r²SCAN run on orthorhombic Ir5CrSc6 [#71], at 6 GPa finished: volume = 16.4 Å³ per atom
GGA-PBEsol run on orthorhombic Ga4PAsSb2 [#38], at 1 GPa finished: volume = 24.4 Å³ per atom
r²SCAN run on trigonal W2AlTlO8 [#164] finished: volume = 16.6 Å³ per atom
r²SCAN run on trigonal GaInAg2Se4 [#164] finished: volume = 25.8 Å³ per atom
GGA-PBEsol run on monoclinic TaNb2TiC4 [#10] finished: volume = 10.7 Å³ per atom
HSE run on orthorhombic Cr3B4 [#71] finished: volume = 7.7 Å³ per atom; vs measured: volume = 8.20 Å³/atom (diffraction)
r²SCAN run on monoclinic Pb3SeTe2 [#15] finished: volume = 33.1 Å³ per atom
GGA-PBEsol run on tetragonal nickel thioindate [#82] finished: volume = 22.4 Å³ per atom
HSE run on GaSe [Fm-3m] finished: volume = 20.6 Å³ per atom; vs measured: GaSe (P63/mmc): volume = 24.24 Å³/atom (diffraction)
GGA-PBEsol run on rhombohedral Ga3N2P [#146] finished: volume = 14.0 Å³ per atom
PET-OMat-S (machine-learned potential) run on Sn2Si4GeC [Pm], at 4.5 GPa finished: volume = 20.2 Å³ per atom
r²SCAN run on hexagonal Al3Ga2PdZn3 [#189] finished: volume = 15.8 Å³ per atom